DFT results

Crystal; Symmetry; Case; Method; Remark; Result; lab value
Cd3HgS4; Pm; Li substituting for Cd (site 2 of 3), 1 in 12; r2SCAN; -; "calculated widest gap in the density of states around EF 1.241 eV; calculated HOMO-LUMO gap 0.000 eV"; -
MnFeCo₂Ni₄; P4mm; neutral iron antisite on the manganese site (Fe_Mn), 32-atom simulation cell; r2SCAN; -; "density of states within about 0.4 eV of the Fermi energy 0.696 states/eV per atom; spin polarization near EF -56.31 %; total spin moment ms of the cell 49.91 Bohr magnetons; largest single-site spin moment (m_max) 3.577 Bohr magnetons"; -
MgHfAs₂(112̄0) surface; R3m; 7.6 Å thick; BEEF-vdW; -; ionization potential 4.47 eV; -
AlB2-type scandium diboride(101̄1) surface; P6/mmm; 17.1 Å thick; PBEsol; -; electron work function 3.77 eV; ScB2 (P6/mmm): work function = 2.9 eV (Richardson constant 4.6 A/cm2K2)
RbMgBi; P4/nmm; tellurium-on-bismuth substitution (Te_Bi), 1 in every 8 substituted; PBEsol+D3; doubtful: it includes the strain energy of another functional's geometry; substitution energy -0.26 eV; -
CaLa₂Pt₂; P4/mbm; neutral lanthanum vacancy defect (v_La), 30-atom simulation cell, with respect to the elemental phases; r2SCAN; -; formation enthalpy 2.56 eV; -
HfPt₂S₆; R3̄; 2D sheet, layer count 1; r2SCAN+D3(BJ)-ATM; -; heat of formation -0.85 eV per atom; -
TiTaSb(001) surface; I4/mmm; 21.4 Å thick; r2SCAN+SOC; -; electron work function 3.52 eV; -
Mo₄SSe₅Te₂; P1; neutral selenium vacancy defect (v_Se) (site 3 of 5), 24-atom simulation cell; r2SCAN+rVV10; -; "avg. 1NN radial relaxation around the defect (+ outward, − inward) -0.038 Å; largest host-atom relaxation distance 0.050 Å"; -
BaPt₂Al₂; P4/nmm; neutral platinum interstitial (Ptᵢ), 30-atom simulation cell; r2SCAN+D3(BJ); -; density of states within about 0.4 eV of the Fermi energy 0.480 states/eV per atom; -
Sc₄AsTe₄(010) surface; C2/m; 8.0 Å thick; TM; -; density of states within about 0.2 eV of the Fermi energy 0.514 states/eV per atom; -
titanium(112̄0) surface; R3̄m; 7.2 Å thick; HSE06; -; electron work function 3.34 eV; Ti (hcp, P63/mmc): work function = 4.33 eV
BaAgBiTe₃(010) surface; P2₁/m; 4.5 Å thick; r2SCAN+rVV10; -; specific surface energy 0.46 J/m^2; -
CeMo₆S₈; R3̄; chromium-on-molybdenum substitution (Cr_Mo), 1 in every 12 substituted; SevenNet-l3i5 (machine-learned potential); -; substitution energy 0.34 eV; -
Ru₃RhAl₄(100) surface; I4/mmm; 8.4 Å thick; HISS; doubtful: it includes the strain energy of another functional's geometry; specific surface energy 2.59 J/m^2; -
LuAlH₅F; I4mm; -; HSE06; -; average volume per atom 13.6 Å3/atom; -
MgZnO₂(010) surface; Pmc2₁; 5.6 Å thick; HSE06@PBE; -; calculated Eg (direct) 3.802 eV; MgZnO2 (alloy, P63mc): band gap = 4.5 eV (film)
CaFe₂SiP; -; (100) thin film, thickness ~8 Å, Y replacing the outermost Ca atoms; r2SCAN; doubtful: this method may have relaxed the cell to another structure than the given one; total magnetic moment per atom 0.93 μB per atom; -
TaSnSe2; P-6m2; Sb substituting for Sn, 1 in 9; OFR2; doubtful: it includes the strain energy of another functional's geometry; substitution energy 0.22 eV; -
SrYSb; I4/mmm; P substituting for Sb, 10% P; r2SCAN; -; "lattice parameter a 4.802 Å; c-axis length 17.17 Å; avg. dopant–NN distance (9 neighbors) 3.277 Å; relative change in mean atomic volume -1.799 %"; -
Ca₂ScOsO₆(010) surface; P2₁/c; 5.6 Å thick; HISS; "not the ground state; doubtful: it includes the strain energy of another functional's geometry"; specific surface energy 1.60 J/m^2; -
TiCo₃(100) surface; I4/mmm; 5.3 Å thick; MEAM (force field); -; specific surface energy 2.66 J/m^2; -
TaNb₂Mo₂Si₁₀; Fmmm; neutral niobium vacancy defect (v_Nb), 45-atom simulation cell; r2SCAN+rVV10; -; density of states within about 0.4 eV of the Fermi energy 0.323 states/eV per atom; -
Mg₄LaCePtCu; Amm2; -; HSE06; doubtful: it includes the strain energy of another functional's geometry; heat of formation -0.55 eV per atom; -
Hf₂Nb₄CN₅; P3m1; neutral nitrogen vacancy defect (v_N) (site 4 of 5), 48-atom simulation cell; HSE06; -; density of states within about 0.4 eV of the Fermi energy 0.293 states/eV per atom; -
BeCdSe₂; P4̄m2; neutral selenium vacancy defect (v_Se), 32-atom simulation cell; r2SCAN; -; largest host-atom relaxation distance 0.673 Å; -
SbS2; C2/m; sheet, 1 layer; HSE06+D3; -; calculated band gap Eg 2.14 eV; -
SrPdAgGe₂; I4̄m2; -; SOGGA; -; density of states within about 0.4 eV of the Fermi energy 0.453 states/eV per atom; -
Ba₈AuAg₃; R3̄m; neutral barium vacancy defect (v_Ba) (next to 3 Ag), 24-atom simulation cell, with respect to the elemental phases; PBEsol; -; formation enthalpy 1.22 eV; -
CdZn₄Te₅(100) surface; I4̄; 4.9 Å thick; WC; -; CBM depth below vacuum 3.30 eV; -
InAlPSb; P3m1; -; LDA; -; density of states within about 0.4 eV of the Fermi energy 0.129 states/eV per atom; -
Ba3UAgS6; R-3c; Zn substituting for Ag, 1 in 4; PBEsol; -; "total spin moment ms of the cell 5 Bohr magnetons; largest single-site spin moment (m_max) 1.285 Bohr magnetons"; -